Calculated properties

Within r2SCAN+rVV10, monoclinic Tl3BiI4Br2 (C2, #5) is found to have an atomic volume of 42.4 Å3/atom.
Within r²SCAN, Ba3Zn2Ga (C2/c) is found to have an atomic volume of 34.5 Å3/atom.
Within r²SCAN, Y2Ga3Ge2 (C2/m) is found to have an atomic volume of 20.0 Å3/atom.
Within r2SCAN+rVV10, tetragonal RbTlAg2Cl5 (P4/mmm, #123) is found to have an atomic volume of 27.1 Å3/atom.
Within r2SCAN+rVV10, wurtzite mercury selenide (P6_3mc, #186) is found to have an atomic volume of 29.0 Å3/atom. In experiments on HgSe (F-43m), the volume is 27.98 Å³/atom (diffraction).
Within r2SCAN+U, monoclinic ZnFeGe2O6 (P2_1/c, #14) is found to have an atomic volume of 11.8 Å3/atom.
Within r²SCAN, tetragonal BaCu5GaP2 (P4/mmm, #123) is found to have an atomic volume of 16.2 Å3/atom.
rhombohedral La3Ni2RhPt6 (R-3m, #166) was studied in r²SCAN, where its atomic volume equals 18.3 Å3/atom.